{"formula": "HfVH4", "sg": "#166", "case": "neutral vanadium vacancy defect (Va_V), periodic cell with 24 atoms", "xc": "LDA", "N(E) within ~0.4 eV of EF [states/eV per atom]": 0.431, "total spin moment ms of the cell [μ_B]": 0.002, "largest atomic spin magnetic moment [μ_B]": 0.001}
{"formula": "Ge2Si5", "sg": "Cm", "case": "neutral Si vacancy (site 6 of 10), 42-atom cell, Si-rich", "xc": "MACE-MPA-0 (machine-learned potential)", "E_f [eV]": 2.1}
{"formula": "AuAg3In", "sg": "#8", "xc": "LAK", "computed E_gap [eV]": 0.0}
{"formula": "MgLiSn", "sg": "F-43m", "case": "(110) surface, 4.5 Å film", "xc": "GGA-PBEsol", "N(E) within ~0.2 eV of EF [states/eV per atom]": 0.803}
{"formula": "V3B2", "sg": "P4/mbm", "case": "Ta substituting for V (6-fold site), 1 in 18", "xc": "GGA-PBEsol", "N(E) within ~0.4 eV of EF [states/eV per atom]": 0.398}
{"formula": "Sc2Ge2S5", "case": "nitrogen on the sulfur site (N_S) (next to 6 Ge) in a sheet, x_N = 20%", "xc": "HSE06", "computed largest energy gap near the Fermi level [eV]": 0.766, "computed energy of the lowest unoccupied state relative to the highest occupied state [eV]": 0.000}
{"formula": "(11-20)-oriented Zn2AsI surface", "sg": "#156", "case": "slab thickness = 4.2 Å", "xc": "GGA-PBEsol", "electron affinity [eV]": 3.1}
{"formula": "MoReSe4", "sg": "#8", "xc": "PBE+D3(BJ)", "lattice constant a [angstrom]": 12.90, "unit-cell edge length b [angstrom]": 3.228, "unit-cell edge length c [angstrom]": 5.676, "D_calc [g/cm3]": 8.498, "average nearest-neighbor distance [angstrom]": 2.510, "angle between the a and c axes of the conventional cell [degrees]": 98.74}
{"formula": "Pt2Ga3", "sg": "#164", "case": "cadmium on the gallium site (Cd_Ga) (6-fold site), x_Cd = 5.56%", "xc": "r²SCAN", "lattice constant a [angstrom]": 4.265, "unit-cell edge length c [angstrom]": 5.255, "average bond length at the dopant site (6 nearest neighbors) [angstrom]": 2.733, "relative change in volume per atom [%]": 1.127}
{"formula": "(0 0 1)-oriented rock-salt CsCl surface", "case": "slab thickness = 6.9 Å", "lab value": "CsCl (Pm-3m): ionisation energy = 7.71 eV (photoelectric threshold)", "xc": "GGA-PBEsol", "E_vac − E_VBM [eV]": 5.8}
{"formula": "La3NbO7", "sg": "#63", "xc": "GGA-PBE", "remark": "doubtful", "average electron effective mass [m_0]": 1.48}
{"formula": "(1 0 0)-oriented ordered SrHf0.5Ti0.5O3 surface", "sg": "#87", "case": "slab thickness = 8.3 Å", "xc": "LDA", "surface energy per unit area [J/m2]": 1.4}
{"formula": "(0 1 0)-oriented Pt2Mo-type VNi2 surface", "case": "slab thickness = 5.3 Å", "xc": "r²SCAN", "remark": "doubtful", "electron work function [eV]": 4.7}
{"formula": "NbN", "case": "film with its surfaces parallel to the (10-10) planes, thickness t ≈ 10 Å", "xc": "r²SCAN", "electron work function [eV]": 3.8}
{"formula": "(10-10)-oriented L11 NiCu surface", "case": "slab thickness = 5.7 Å", "xc": "AM05", "net magnetic moment μ [μ_B/atom]": 0.2}
{"formula": "(0 1 0)-oriented In3Al2GaN6 surface", "sg": "#8", "case": "slab thickness = 14.9 Å", "xc": "PBE+D3", "remark": "doubtful: it includes the strain energy of another functional's geometry", "surface energy per unit area [J/m2]": 1.6}
{"formula": "ordered In0.5Ga0.5Bi", "sg": "#166", "xc": "GGA-PBE", "N(E) within ~0.4 eV of EF [states/eV per atom]": 0.584}
{"formula": "ferrite (Fe)", "lab value": "volume = 11.84 Å³/atom (diffraction)", "xc": "EAM (force field)", "V/N [A^3/atom]": 12}
{"formula": "KCu3S2", "sg": "C2/m", "case": "(100) surface, 13.2 Å film", "xc": "r²SCAN", "E_vac − E_VBM [eV]": 3.4}
{"formula": "LuScTa2O8", "sg": "#5", "case": "neutral oxygen vacancy defect (Vac_O) (site 2 of 4), pure-element reservoirs, 24-atom supercell", "xc": "r²SCAN", "E_f [eV]": 6.2}
{"formula": "KAg3Se2", "sg": "C2/m", "lab value": "band gap = 1.0 eV (powder, UV-vis spectroscopy)", "xc": "SCAN", "computed E_gap [eV]": 0.2}
{"formula": "SnWO5", "sg": "#8", "xc": "r²SCAN", "remark": "doubtful", "hole effective mass (harmonic mean over directions) [m_0]": 5.567}
{"formula": "(11-20)-oriented SnSi2Ge3 surface", "sg": "#156", "case": "film thickness: 4.1 Å, termination: H", "xc": "GGA-PBE", "E_vac − E_VBM [eV]": 5.0}
{"formula": "Co9S8", "sg": "#139", "case": "zinc on the cobalt site (Zn_Co) (7-fold site), 1-in-18 replacement", "xc": "r²SCAN", "N(E) within ~0.4 eV of EF [states/eV per atom]": 0.495}
{"formula": "PtNiSi2", "sg": "Pmn21", "xc": "GGA-PBE", "V/N [A^3/atom]": 14}
{"formula": "BiTaSe4", "sg": "#10", "case": "freestanding sheet, 2 layers thick", "xc": "PBE+D3(BJ)", "remark": "doubtful", "electron work function [eV]": 5.4}
{"formula": "WVS2Se2", "sg": "#156", "case": "neutral interstitial oxygen atom (O_i), periodic cell with 24 atoms", "xc": "PBE+D3(BJ)", "largest atomic shift in the host crystal [angstrom]": 0.461}
{"formula": "Cs3La3Si2I4", "sg": "#9", "case": "hafnium on the lanthanum site (Hf_La) (site 1 of 3), 1-in-6 replacement", "xc": "HSE06", "computed energy of the lowest unoccupied state relative to the highest occupied state [eV]": 0.649, "total spin moment ms of the cell [μ_B]": 1, "largest atomic spin magnetic moment [μ_B]": 0.226}
{"formula": "antiperovskite Ca3PbO", "sg": "Pm-3m", "xc": "GGA-PBEsol", "remark": "doubtful", "isotropic shear modulus μ (Hill approximation) [GPa]": 43.99, "aggregate Young's modulus Y (VRH) [GPa]": 105.1, "C11 [GPa]": 102.5, "C12 [GPa]": 34.87, "C44 [GPa]": 52.45, "Voigt-Reuss-Hill Poisson ratio ν_VRH": 0.195}
{"formula": "Ta2CuAl", "sg": "#47", "xc": "LDA", "remark": "doubtful: it includes the strain energy of another functional's geometry", "heat of formation [eV/atom]": 0.0}
{"formula": "hexagonal BaTiO3", "case": "iron on the titanium site (Fe_Ti) (site 2 of 2), 1-in-6 replacement", "xc": "LDA", "remark": "doubtful: it includes the strain energy of another functional's geometry", "substitutional energy [eV]": 6.7}
{"formula": "GeGaSbTe4", "sg": "#160", "xc": "MACE-MPA-0 (machine-learned potential)", "remark": "doubtful: it includes the strain energy of another functional's geometry", "heat of formation [eV/atom]": -0.2}